TiMoS4 [P-6m2], -0.5% strain applied along the [1-100] axis / rev-vdW-DF2 / mean atomic volume 18.3 A^3/atom
Al7P4As2Sb [Cm] / DFT-PBE / calculated direct band gap 0.732 eV
RuPt2NiSi2 [R-3m], same cell size and shape as CoPt2NiSi2 / DFT (LDA) / nearest-neighbor distance averaged over all atoms 2.373 angstrom / average of the 8 shortest interatomic distances from the Ru site 2.529 angstrom
TaGe [F-43m] / DFT-PBE / density 8.413 g/cm³ / nearest-neighbor distance averaged over all atoms 2.533 angstrom / cell length a 5.850 angstrom / average of the 4 shortest interatomic distances from the Ta site 2.533 angstrom
CdCl2 [R-3m] / PET-OMat-S+D3(BJ) (machine-learned potential) / mean atomic volume 25.2 A^3/atom [experimental value: volume = 24.94 Å³/atom (diffraction)]
TiSO5 [Pnma], biaxially strained by -1.6% in the (001) plane / DFT-PBEsol (remark: doubtful) / me* 1.03 m0
rhombohedral GeTe / DFT-PBE / calculated energy band gap 0.56 eV [experimental value: optical gap = 0.8 eV (crystalline, approximate absorption edge, probably Burstein-shifted above the true gap)]
Pt3NiSi4 [Pm], biaxially strained by +1% in the (001) plane / PET-OMat-S (machine-learned potential) / strain energy 2.298 meV per atom / direction-averaged in-plane stress σip (positive for tension) 2.487 GPa